First-principles data

compound	symmetry	case	measured	theory	remark	result
CdBa4O5	I4/m, No. 87	-	-	MACE-MPA-0 (machine-learned potential)	-	lowest optical phonon at the zone centre (negative if imaginary) -128.3 cm⁻¹
V4AlSn	I422	on the lattice of Ta4AlSn	-	hybrid DFT (HSE06)	-	bulk modulus 58 GPa
In3Cu3Pd4Ni2	P3m1, No. 156	at 9 GPa	-	DFT (r2SCAN)	-	change in volume -5.076 %
Sn2Ru	Fm-3m, No. 225	-	-	PET-MAD-S 1.6 (machine-learned potential)	-	formation energy 0.0 eV/atom
BaSrS2O8	P-3m1	-	-	DFT-LDA	without LO-TO splitting	highest zone-center phonon frequency 1179 cm-1
RuTaGe	P-6m2, No. 187	-	-	RPA@r²SCAN	-	formation energy -0.4 eV/atom
RbKCu4Cl4I2	Pm	-	-	DSH	-	calculated smallest direct gap 5.195 eV
ZrVCN	R3m, No. 160	-0.5% uniaxial strain along [0001]	-	DFT (r2SCAN)	-	density of states within about 0.2 eV of the Fermi level 0.442 states/eV per atom; mean Fermi velocity 4.073 10⁵ m/s; energy relative to the unstrained cell 0.380 meV/atom; uniaxial stress, positive in tension -2.112 GPa
RuW2	Cmcm, No. 63	-	-	DFT (r2SCAN)	-	density of states within about 0.2 eV of the Fermi level 0.776 states/eV per atom
NbTe2	P-6m2	-3% uniaxial strain along [1-100]	-	r²SCAN+D3(BJ)	-	mean transverse strain 0.787 %
chalcopyrite silver indium disulfide	I-42d, No. 122	-1.5% uniaxial strain along [110]	unstrained AgInS2 (I-42d): volume = 24.16 Å³/atom (diffraction)	DFT (PBEsol)	-	volume 24 Å³/atom
SnPtCoU2	Pmc21, No. 26	-	-	OFR2	-	density of states within about 0.2 eV of the Fermi level 1.514 states/eV per atom; spin polarisation near the Fermi level 58.67 %; largest spin moment on one atom 1.789 μB
brownmillerite In2Sr2O5	Ima2, No. 46	-1.6% biaxial strain in the (100) plane	-	PBE0	-	calculated band gap 2.9 eV
In2PdLu6	P-62m, No. 189	-	-	DFT-LDA	-	calculated band gap 0.0 eV
RaSnCl6	R-3	-	-	DFT (PBEsol)	-	mean electron effective mass 0.61 m_e
FeV2InN	P4/mmm	on the lattice of FeCo2InN	-	PBEsol+DMFT	-	largest lasting moment of a d shell in the paramagnet 0.931 μB; largest instantaneous moment of a d shell 1.917 μB; mass enhancement of the quasiparticles 1.872
AlPd3	Pm-3m, No. 221	-	-	DFT (PBEsol)	-	density of states within about 0.2 eV of the Fermi level 0.801 states/eV per atom; mean Fermi velocity 3.537 10⁵ m/s; shear modulus (Hill average) 63.60 GPa; Young's modulus (Hill average) 171.8 GPa; elastic constant C11 237.3 GPa; elastic constant C12 169.2 GPa
NiZr2HfSi4	Pm, No. 6	-	-	DFT (r2SCAN)	-	volume 17 Å³/atom
WHfAg2O6	R3, No. 146	-	-	SevenNet-l3i5 (machine-learned potential)	-	elastic constant C11 162.9 GPa; elastic constant C12 102.0 GPa; elastic constant C13 43.27 GPa; elastic constant C33 71.68 GPa; elastic constant C44 -9.96 GPa
Al2ZnTa	P4/mmm, No. 123	-	-	DFT (r2SCAN)	-	longitudinal speed of sound in a polycrystal 5.561 km/s; transverse speed of sound in a polycrystal 3.217 km/s; elastic Debye temperature 428.9 K
Ni3Co6NbTi2	R3m, No. 160	-	-	DFT (r2SCAN)	-	elastic constant C33 440.4 GPa; elastic constant C44 105.8 GPa; Poisson's ratio (Hill average) 0.285; longitudinal speed of sound in a polycrystal 6.703 km/s; transverse speed of sound in a polycrystal 3.674 km/s; elastic Debye temperature 541.5 K
MgCd4S5	I-4m2, No. 119	-	-	PET-MAD-S 1.6+D3(BJ) (machine-learned potential)	-	lowest optical phonon at the zone centre (negative if imaginary) 40.76 cm⁻¹
Ni4In3	I4/mmm	-	-	DFT (PBEsol)	-	calculated band gap 0.0 eV
Ga2SnTi5O2	Amm2, No. 38	-	-	DFT (r2SCAN)	-	density of states within about 0.2 eV of the Fermi level 0.498 states/eV per atom